First-principles data

| crystal | symmetry | case | theory | remark | result | experimental value |
|---|---|---|---|---|---|---|
| SrHfO3 | Pnma | Mn substituting for Hf, 1 in 8 | MS0 | - | computed widest gap in the density of states around E_F 2.587 eV; computed energy separation between the highest filled and lowest empty states 2.587 eV | SrHfO3 (Pnma): band gap 6.1 eV (film, spectroscopic ellipsometry) |
| LaTiSb₂ | No. 129 | - | r²SCAN+SOC | - | density of states N(E) averaged over approximately E_F ± 0.2 eV 0.715 states/eV per atom | - |
| Rb4RhO5 | I4 | - | GGA-PBEsol | - | maximum local spin moment 1.168 μ_B | - |
| In₂Al₃N₅ | No. 5 | magnesium-for-aluminum substitution (site 1 of 2), 1 in every 9 substituted | LC-ωPBE | - | M_tot per cell 1 μ_B; maximum local spin moment 0.377 μ_B | - |
| SrCuCrS₃ | No. 11 | fluorine-for-sulfur substitution (next to 3 Cr), with 8.33% fluorine | GGA-PBEsol | - | computed energy separation between the highest filled and lowest empty states 0.000 eV | - |
| ScHfIrCo (110) | No. 216 | film 4.5 angstroms in thickness | PBEsol+DMFT | - | max. long-lived d moment (PM state) 0.271 μ_B; max. instantaneous d moment 1.457 μ_B; quasiparticle mass enhancement 1.244 | - |
| TaTi₂Sn₂Se₁₀ | No. 156 | arsenic-for-selenium substitution (site 9 of 10), 1 in every 30 substituted | TM | doubtful: it includes the strain energy of another functional's geometry | ΔE_sub 1.38 eV | - |
| Ca₂Au₂Zn | No. 127 | - | PET-MAD-S 1.6 (machine-learned potential) | - | C44 30.76 GPa; Poisson's ratio (Hill) 0.356 | - |
| BiSO | No. 139 | neutral sulfur vacancy, 30-atom host supercell | r²SCAN | - | computed widest gap in the density of states around E_F 0.907 eV; computed energy separation between the highest filled and lowest empty states 0.907 eV | - |
| Mg₆Pd₂Zn (112̄0) | No. 164 | film 9.2 angstroms in thickness | TM | doubtful: it includes the strain energy of another functional's geometry | surface energy per unit area 1.07 J m⁻² | - |
| La₃Pt₂NiSn₃ | - | (101̄0)-oriented slab, thickness t ≈ 13 Å (ordered-cell indices), Lu substitution at the outermost La sites | SOGGA | - | density of states N(E) averaged over approximately E_F ± 0.2 eV 0.542 states/eV per atom | - |
| CdSbO3 | R3 | neutral F interstitial, 30-atom cell | HSEsol | doubtful: the moment doesn't fit the electron count, so bands are partly filled on this k-mesh | computed widest gap in the density of states around E_F 0.356 eV; computed energy separation between the highest filled and lowest empty states 0.000 eV; M_tot per cell 0.777 μ_B; maximum local spin moment 0.251 μ_B | - |
| LaIrO4 | P21/c | Co substituting for Ir, 1 in 4 | N12 | doubtful: it includes the strain energy of another functional's geometry | ΔE_sub 0.68 eV | - |
| Ca₂GeO₄ | No. 70 | - | GW (G0W0 from HSE06) | - | computed widest gap in the density of states around E_F 6.337 eV; computed energy separation between the highest filled and lowest empty states 6.337 eV | - |
| La₃PtTe₂ (100) | No. 139 | film 8.9 angstroms in thickness | r²SCAN | - | surface energy per unit area 0.79 J m⁻² | - |
| CrB-type HfAl (110) | - | film 6.2 angstroms in thickness | GGA-PBEsol | - | surface energy per unit area 2.27 J m⁻² | - |